La2CaNi2 (space group Cmmm) by GGA-PBEsol (remark: without LO-TO splitting) -> highest Γ-point phonon frequency 157 cm-1
monoclinic ZnCdSn2P2As2 (space group C2) by r²SCAN (remark: without LO-TO splitting) -> highest Γ-point phonon frequency 328 cm-1
tetragonal ordered Rb1.5K0.5O (space group P-4m2) by r²SCAN (remark: without LO-TO splitting) -> highest Γ-point phonon frequency 293 cm-1
hexagonal ZrSiO4 (space group P6_3mc) by r²SCAN (remark: without LO-TO splitting) -> highest Γ-point phonon frequency 1122 cm-1; vs observed: ZrSiO4 (zircon, tetragonal, I41/amd): highest zone-centre phonon = 1008 cm⁻¹ (Raman spectroscopy)
cubic Sr2InTaO6 (space group Fm-3m) by HSE (remark: without LO-TO splitting) -> highest Γ-point phonon frequency 887 cm-1
Ta4Nb3 (space group R-3m) by GGA-PBEsol (remark: without LO-TO splitting) -> highest Γ-point phonon frequency 190 cm-1
tetragonal CoIrAg (space group I4mm), fixed CoNiAg cell by PET-OMat-S (machine-learned potential) (remark: without LO-TO splitting) -> highest Γ-point phonon frequency 291 cm-1
trigonal Ba2MgS3 (space group P-3m1) by r²SCAN (remark: without LO-TO splitting) -> highest Γ-point phonon frequency 295 cm-1